Calculated properties

formula & space group & case & method & calculated band gap [eV] & experiment \\
\hline
ZrTiSi2O8 & Immm & on the lattice of ZrTiGe2O8 & evGW0@r2SCAN & 3.30 & - \\
BeZnTe2 & P-4m2 & -0.8% uniaxial strain along [110] & HSE & 2.50 & - \\
AgAuIn2 & Amm2 & - & HSE & 0.00 & - \\
Cs2ThBr3Cl2I & Fmm2 & - & HSE & 4.74 & - \\
HfPdCuGa2 & I-4m2 & - & HSE12s+SOC & 0.00 & - \\
SiAs & R-3m & - & HSE06+D3(BJ) & 0.65 & SiAs (C2/m): band gap 1.45 eV (powder, diffuse reflectance) \\
Sn7Si & R3m & -0.75% biaxial strain in the (11-20) plane & HSEsol & 0.00 & - \\
Li2Zn2PSb & R3m & - & HSE & 0.77 & - \\